DFT results

GGA-PBE run on ordered In0.5Al1.5BN3 (No. 156) finished: electron band mass = 0.49 mₑ
WC run on HfZr2SiO8 (No. 82), pressurized to 20 GPa finished: electron band mass = 1.28 mₑ
GGA-PBE run on BaSrHfPbO6 (No. 47), at the lattice parameters of BaSrHfTiO6 finished: lowest q = 0 optical phonon frequency ν_opt (minus sign if imaginary) = -175.2 cm^-1, average electronic part of the relative permittivity = 4.722, static refractive index n(0) averaged over directions = 2.173
r2SCAN meta-GGA run on BaMnP2O8 (No. 164) finished: net magnetic moment μ = 0.00 μ_B/atom
r2SCAN meta-GGA run on Ti4PdPt3Sn4 (No. 215), +6.75% shear, axes [110] and [001] finished: electron band mass = 1.38 mₑ
PET-OMAD-S (machine-learned potential) run on LaSc2S4I (No. 123) (remark: without LO-TO splitting) finished: ω_max(Γ) = 303 cm^-1
optB88-vdW run on CuGaSiO4 (No. 9), (001)-plane biaxial strain: +3%, cell clamped out of plane finished: electron band mass = 1.54 mₑ
GGA-PBEsol run on HfNiGe2Si2 (F222) finished: atomic volume = 15.1 Å³ per atom
r2SCAN meta-GGA run on Si5CGe4 (No. 160), -2% [0001] uniaxial strain finished: DOS near E_F (about ±0.2 eV) = 0.052 states/eV per atom, strain energy per atom = 5.162 meV/atom, axial stress under uniaxial loading (tensile positive) = -4.294 GPa
GGA-PBEsol run on wurtzite CdTe finished: theoretical band gap = 0.68 eV [measured: CdTe (P63mc): band gap 1.47 eV (film, UV-Vis absorption)]
GGA-PBEsol run on ordered ZnSi0.5Ge0.5P2 (No. 7), +3.6% (010) biaxial strain finished: strain energy per atom = 27.20 meV/atom, mean in-plane stress σ_∥ (positive = tensile) = 6.020 GPa
PBE+U run on MnBiSbTe4, 2D sheet, strained +1.2% along both in-plane axes finished: IP = 4.83 eV